Calculated properties

* AgCsPo (P4/nmm), (001) in-plane biaxial strain of +3%, no out-of-plane cell relaxation: HSE06 hybrid DFT computed band gap 1.01 eV
* tellurium(VI) oxide (TeO3) (R-3c), +0.8% [0001] uniaxial strain: HSE06 hybrid DFT computed band gap 2.86 eV; vs lab value: unstrained TeO3 (VF3-type rhombohedral (phase I, beta-TeO3), R-3c): band gap = 3.25 eV (powder)
* Al3BP3As (Pmm2), -0.5% biaxial strain in the (001) plane: DFT (PBEsol) computed band gap 0.43 eV
* magnesium monoxide (MgO) (Fm-3m), +2.25% [111] uniaxial strain: HSE06 hybrid DFT computed band gap 6.38 eV; vs lab value: unstrained MgO (magnesia, Fm-3m): band gap = 7.8 eV
* NaHS (I4/m), -1.2% biaxial strain in the (001) plane: GW (G0W0 from r2SCAN) computed band gap 5.02 eV
* CdSb2 (I4_122), (110) biaxial strain, ε = +1.5%: DFT (PBEsol) computed band gap 0.00 eV
* hexagonal close-packed zirconium, shear strain of +1.5% between the [11-20] and [0001] directions: HSE06 hybrid DFT computed band gap 0.00 eV; vs lab value: unstrained Zr (hexagonal, P63/mmc): band gap = 0 eV (a metal, no gap)
* Al2As3PSr3 (C2), +2.4% axial strain along [100] at fixed cross-section: r2SCANh computed band gap 2.02 eV
* AlAs4BIn2 (Amm2): HISS computed band gap 0.50 eV
* Hf4PdPt (P4/mmm), +2.4% [001] uniaxial strain: HSE06 hybrid DFT computed band gap 0.00 eV
* AgAs2LiSr2 (P-6m2): HSE06 hybrid DFT computed band gap 0.98 eV
* GeSiSn2 (C2): HSE06 hybrid DFT (remark: doubtful) computed band gap 0.56 eV
* CdCu2SSe3Si (Cm), -0.8% [100] uniaxial strain: r2SCAN+rVV10 computed band gap 0.95 eV
* W2SeSO8 (Cm): DFT (PBEsol) computed band gap 0.00 eV
* AlBaGaSe4 (P4/nbm), (001) biaxial strain, ε = +0.75%: HSE06 hybrid DFT computed band gap 2.91 eV
* L10 CuPd: HSE06 hybrid DFT computed band gap 0.00 eV; vs lab value: CuPd (Pm-3m): band gap = 0 eV (metallic, no gap)